First-principles data

Calculations on AgScPBr in No. 160 (cell parameters taken from KScPBr) with HSE06 yield a calculated E_g of 2.27 eV. With PBEsol, we obtain for In₂GaAs₃ in No. 156 (P3m1 chemical order, 17% hetero-pairs) a calculated E_g of 0.00 eV. With PBEsol+D3(BJ), we obtain for In₃Ga₂AlAs₆ in No. 8 a calculated E_g of 0.00 eV. With HSE06@PBE, we obtain for ordered Ge₀.₅Si₀.₅O₂ in No. 65 (+1.5% (001) biaxial strain) a calculated E_g of 4.84 eV. With HSE06@PBE, we obtain for Al₄N₃P in No. 187 a calculated E_g of 2.09 eV. With HSE06@PBE, we obtain for ordered Si₀.₅Ge₀.₅C₇ in No. 44 a calculated E_g of 2.54 eV. Calculations on NaNbS₂ in No. 194 (-1.5% (0001) biaxial strain) with GW (G0W0 from PBE) yield a calculated E_g of 1.01 eV. With vdW-DF-C09, we obtain for MgGeN2 in R-3m (+1% biaxial strain in the (0001) plane) a calculated E_g of 1.99 eV. Measurements on MgGeN2 (Pna21) find a band gap of 4.28 eV (film, optical transmittance).